Formula; Space group; Case; measured; Theory; Result
BiHg4Se2Cl5; P21/c; (011) surface; -; r²SCAN+rVV10; "semilocal electron affinity 4.18 eV; semilocal ionisation energy 6.74 eV"
monoclinic Lu2GeO5; No. 15; -; -; G0W0@r²SCAN; computed band gap by G0W0 6.36 eV
orthorhombic TiNbP; No. 62; (210) slab; -; r²SCAN+rVV10; surface energy 2.31 J/m²
BaPt5; P6/mmm; -; -; r²SCAN+rVV10; volume 19.1 Å³ per atom
monoclinic RuAsTe; No. 14; -; -; r²SCAN+rVV10; "shear modulus 95 GPa; Young's modulus 231 GPa"
TaIr3Al2; P4/mmm; -; -; DFT-r2SCAN; volume 14.2 Å³ per atom
tetragonal Y2Cu2Pb; No. 127; -; -; DFT-r2SCAN; "shear modulus 38 GPa; Young's modulus 97 GPa"
defect chalcopyrite HgGa2Te4; -; -; -; DFT-r2SCAN; electronic permittivity by r2SCAN 10.01
tetragonal CeNi2Sn2; No. 129; -; CeNi2Sn2 (I4/mmm): volume = 19.95 Å³/atom (diffraction); DFT-r2SCAN; volume 19.9 Å³ per atom
monoclinic Co5Ga; No. 12; double counting: fixed, kelvin: 300; -; r²SCAN+DMFT at 300 K with a fixed double counting, paramagnetic; "paramagnet's gap by DMFT 0.0 eV; paramagnet's largest lasting local moment along one axis by DMFT 0.38 μB; largest instantaneous local moment along one axis by DMFT 1.53 μB"
monoclinic Y6As5Se; No. 12; (10-1) slab; -; DFT-r2SCAN; work function 3.37 eV
tetragonal LaCuOTe; No. 129; -; -; a search for surface states (r²SCAN+rVV10); "computed reach of empty surface states into the gap 0.00 eV; computed reach of filled surface states into the gap 0.33 eV; computed part of the gap that surface states fill 0.33 eV"
rhombohedral MgAl2Se2S2; No. 166; -; -; DFT-HSE06; computed band gap 1.82 eV
triclinic RhZn16Sn15As24N8; No. 1; -; -; DFT-r2SCAN; bulk modulus 76 GPa
orthorhombic Mg6Pt; No. 63; (101) slab; -; DFT-r2SCAN; surface energy 0.93 J/m²
MgAl2S4; Imma; -; -; DFT-r2SCAN; net magnetic moment 0.00 μB per atom